Crystal, Symmetry, System, measured, Theory, Remark, Calculated band-gap energy [eV]
orthorhombic ZnCd2S2Se, "Imm2, No. 44", "(100) facet, 4.1-Å-thick slab", -, HSE06@PBE, -, 3.16
rhombohedral CoFeCrScO6, "R3, No. 146", -, -, PBEsol, doubtful: the gap is so narrow that the bands may be crossed or inverted, 0.11
rhombohedral TiZrHfS6, "R3, No. 146", "freestanding sheet, 2-layer stack", -, rev-vdW-DF2, -, 0.67
trigonal LiBSe2, "P3m1, No. 156", "(11-20) facet, 5.3-Å-thick slab", -, PBE, -, 1.06
θ-Al2O3, C2/m, "(100) surface, 11.6 Å film", "bulk Al2O3 (θ, C2/m): band gap 7.4 eV", LDA, -, 4.25
CrSi2-type NbGe2, -, "(0001) facet, 11.4-Å-thick slab", "bulk NbGe2 (P6222): band gap 0 eV (a metal, no gap)", PBE, -, 0.00
monoclinic ordered Rb0.5K0.5LaTe2, "C2/m, No. 12", -, -, vdW-DF-cx, -, 1.64
orthorhombic In, "Cmce, No. 64", -, "In (I4/mmm): band gap 0 eV (a metal, no gap)", SCAN, -, 0.00